hexagonal Zr₃MoC₂N₂ (space group P6̄m2) / hybrid DFT (HSE06) / density of states within about 0.2 eV of the Fermi energy: 0.167 states/eV per atom
rhombohedral CsRbSn₂O₃ (space group R3̄m), (101̄0) in-plane biaxial strain of -1.6% / SCAN+rVV10 / average volume per atom: 24 Å^3/atom
orthorhombic CoSi (space group Immm), [010]–[001] shear strain: +1.12% / MACE-MPA-0 (machine-learned potential) (remark: without LO-TO splitting) / ω_max(Γ): 420 cm^-1; vs experiment: unstrained CoSi (P213): highest zone-centre phonon = 420 cm⁻¹ (single crystal, infrared reflectivity)
tetragonal HgIn₂Se₄ (space group P4̄2m) / DFT-PBEsol / average volume per atom: 28 Å^3/atom; vs experiment: HgIn2Se4 (I-4): volume = 28.00 Å³/atom (diffraction)